DFT results

At the DFT-r2SCAN level, Rb in Fm-3m shows a volume per atom of 95.3 Å3/atom. When Rb (Im-3m) is measured, the volume is 87.10 Å³/atom (5 K, diffraction).